Calculated properties

Al4PAs3 (R3m) / PET-OMat-S (machine-learned potential) / volume 23 Å³/atom
Ca3PCl3 perovskite, -1.5% biaxial strain in the (001) plane / DFT (PBEsol) / volume 25 Å³/atom; vs measured: unstrained Ca3PCl3 (Pm-3m): volume 26.22 Å³/atom (diffraction)
cubic CdS (F-43m) / PBE+D3(BJ) / volume 26 Å³/atom; vs measured: volume 24.81 Å³/atom (diffraction)
zinc-blende InP (F-43m) / SevenNet-l3i5+D3(BJ) (machine-learned potential) / volume 26 Å³/atom; vs measured: volume 25.41 Å³/atom (diffraction)
Ti2RuC (P6_3/mmc) / r2SCAN meta-GGA / volume 13 Å³/atom
TaHfC2 (P-3m1) / DFT (PBEsol) / volume 12 Å³/atom
C54 TiSi2 (Fddd), at 6 GPa / DFT (PBE) / volume 14 Å³/atom; vs measured: TiSi2 (Fddd) at ambient pressure: volume 14.14 Å³/atom (diffraction)
MoGe (P-6m2) / DFT (PBEsol) / volume 16 Å³/atom
InTe (Fm-3m) / AM05 / volume 30 Å³/atom; vs measured: volume 29.22 Å³/atom (diffraction)
zinc-blende ZnS (F-43m), at 3 GPa / Stillinger-Weber (force field) / volume 19 Å³/atom; vs measured: ZnS (F-43m) at ambient pressure: volume 19.84 Å³/atom (diffraction)
Zr2CN (P4/mmm), 1 + 1 superlattice / PET-OMat-S (machine-learned potential) / volume 13 Å³/atom
Pt2CuIn (P4/mmm) / r2SCAN meta-GGA / volume 15 Å³/atom
GaBAs2 (P-4m2) / PET-OMAD-S (machine-learned potential) / volume 18 Å³/atom
fluorite CaF2 / DFT (PBE) / volume 14 Å³/atom; vs measured: volume 13.50 Å³/atom (100 K, diffraction)
NaNbS2 (P6_3/mmc), -1% uniaxial strain along [0001] / PET-OMat-S+D3(BJ) (machine-learned potential) / volume 17 Å³/atom; vs measured: unstrained NaNbS2 (P63/mmc): volume 17.81 Å³/atom (diffraction)
ScTi2B6 (R-3m) / DFT (PBEsol) / volume 9 Å³/atom
D022 TaAl3 (I4/mmm), at 6 GPa / DFT (PBE) / volume 15 Å³/atom; vs measured: TaAl3 (I4/mmm) at ambient pressure: volume 15.75 Å³/atom (293 K, diffraction)
cubic ScN / DFT (PBE) / volume 11 Å³/atom; vs measured: volume 11.46 Å³/atom (diffraction)
rhombohedral GeTe / revTPSS / volume 27 Å³/atom; vs measured: GeTe (Fm-3m): volume 27.27 Å³/atom (diffraction)
HfScCo4Si4 (Cmmm) / PET-OMAD-S (machine-learned potential) / volume 13 Å³/atom
HgF2 (Fm-3m) / PBEsol+D3(BJ) / volume 14 Å³/atom; vs measured: volume 14.17 Å³/atom (diffraction)
TiZrN2 (P-6m2) / DFT (PBE) / volume 11 Å³/atom
rock-salt TiC (Fm-3m), -0.8% biaxial strain in the (001) plane / r2SCAN meta-GGA / volume 10 Å³/atom; vs measured: unstrained TiC (Fm-3m): volume 10.13 Å³/atom (diffraction)
Ti2VCN2 (I4mm) / r2SCAN meta-GGA / volume 9 Å³/atom